Computed values

Calculations on TiNbF6 (P-1, triclinic) with r²SCAN+U yield a site magnetic moment (max.) of 0.94 μ_B, a saturation magnetic polarisation J_s of 0.27 T and an energy advantage of parallel spin alignment over the best alternative arrangement of 10 meV per magnetic atom.
Calculations on Ti2Fe3Si (P63/mmc) with r²SCAN yield a ΔH_f of -0.49 eV/atom. Experimentally, Ti2Fe3Si (alloy, P63/mmc) has a formation enthalpy of -335.4 kJ/mol, or -0.5794 eV/atom (isoperibolic calorimetry).
With r²SCAN+rVV10, we obtain for NdAlBi2 (P-1, triclinic) a mass per unit volume of 8.92 g cm⁻³, a formation energy with respect to competing phases of 54 meV per atom and a density of states at the Fermi energy of 0.37 per eV per atom.
With r²SCAN, we obtain for FeGa4 (Im-3m, cubic) a ΔH_f of -0.08 eV/atom.
With r²SCAN, we obtain for TaZn (P63/mmc) a ΔH_f of 0.17 eV/atom.
Calculations on the (01-12) surface of Rh2S3 (rhodium(III) sulfide) (R-3c, rhombohedral) with r²SCAN yield a valence band maximum below the vacuum level of 5.52 eV.
With r²SCAN+rVV10, we obtain for AgSn2Bi3 (P-3m1, trigonal) a magnetic moment of 0.00 μ_B/atom.
Calculations on Ni14O13F2 (Immm, orthorhombic) with r²SCAN+U+rVV10 yield a bulk modulus B_0 of 188 GPa.
With r²SCAN+U, we obtain for Zn2Ti2O5 (P-3m1, trigonal) a mass per unit volume of 4.14 g cm⁻³ and a formation energy with respect to competing phases of 122 meV per atom.
With r²SCAN, we obtain for Ga2HfO3 (Cmcm, orthorhombic) a ΔH_f of -2.04 eV/atom.
Calculations on Sr3YScAs4 (Pnma) with r²SCAN yield a cell volume per atom of 29.5 Å³/atom.
With SCAN, we obtain for CsSrH3 (Pm-3m) a cell volume per atom of 22.6 Å³/atom.